Computed values

[vdW-DF2] B4N3P (No. 8), -1% biaxial strain in the (001) plane: computed smallest direct gap = 1.781 eV
[r2SCAN+D4] Mg2Cd3Se5 (magnesium cadmium selenide) (No. 166), +5.4% shear strain between [1-100] and [11-20]: computed smallest direct gap = 1.034 eV
[DFT-HSE06] Sc2InAl2N5 (scandium indium aluminum nitride) (No. 160): computed smallest direct gap = 2.855 eV
[HSE06+D3] PdSe2Br6 (No. 2), at 3 GPa (remark: doubtful: it relaxed to a cell whose proportions differ from the given one's by over 8%): computed smallest direct gap = 2.178 eV
[DFT-PBEsol] KMg2Cd2Sb3 (potassium magnesium cadmium antimonide) (No. 166): computed smallest direct gap = 0.200 eV
[DFT-r2SCAN] Mg2Sn2Se3Te (Cm), -3% biaxial strain in the (100) plane, other dimensions held: computed smallest direct gap = 0.901 eV
[vdW-DF-cx] Rb3NaAuICl2 (No. 6): computed smallest direct gap = 3.294 eV
[r2SCAN+D4] Sr4N2ClI (R-3m), on the lattice of Ca4N2ClI: computed smallest direct gap = 1.812 eV
[r2SCAN+D4] stibnite Sb2S3 (Pnma), +3% biaxial strain in the (001) plane: computed smallest direct gap = 1.415 eV [expt.: unstrained Sb2S3 (Pnma): smallest direct gap = 1.72 eV (single crystal, direct, optical absorption)]
[DFT-HSE06] Mg5S3Se2 (No. 8), +1.2% biaxial strain in the (001) plane: computed smallest direct gap = 3.874 eV
[DFT-HSE06] GaPO4 (I-4), +0.5% uniaxial strain along [110]: computed smallest direct gap = 7.029 eV, energy relative to the unstrained cell = -0.036 meV/atom, uniaxial stress, positive in tension = 0.186 GPa [expt.: unstrained GaPO4 (P3121): band gap = 7.1 eV]
[DD-RSH-CAM] Cs2RuO2Cl4 (No. 139): computed smallest direct gap = 5.319 eV
[DFT-HSE06] Al4P3Sb (No. 38), -1.2% uniaxial strain along [100]: computed smallest direct gap = 1.034 eV
[DFT (LDA)] ZnGa2GeN4 (No. 25): computed smallest direct gap = 0.580 eV [expt.: ZnGa2GeN4 (alloy, P63mc): band gap = 3.02 eV]
[DFT-HSE06] MgCd4S2Se3 (No. 160), -4.5% uniaxial strain along [0001], other dimensions held: computed smallest direct gap = 1.979 eV, energy relative to the unstrained cell = 15.38 meV/atom, uniaxial stress, positive in tension = -4.081 GPa
[DFT-r2SCAN] Li4Se3S (No. 156), +5.4% shear strain between [0001] and [11-20]: computed smallest direct gap = 0.745 eV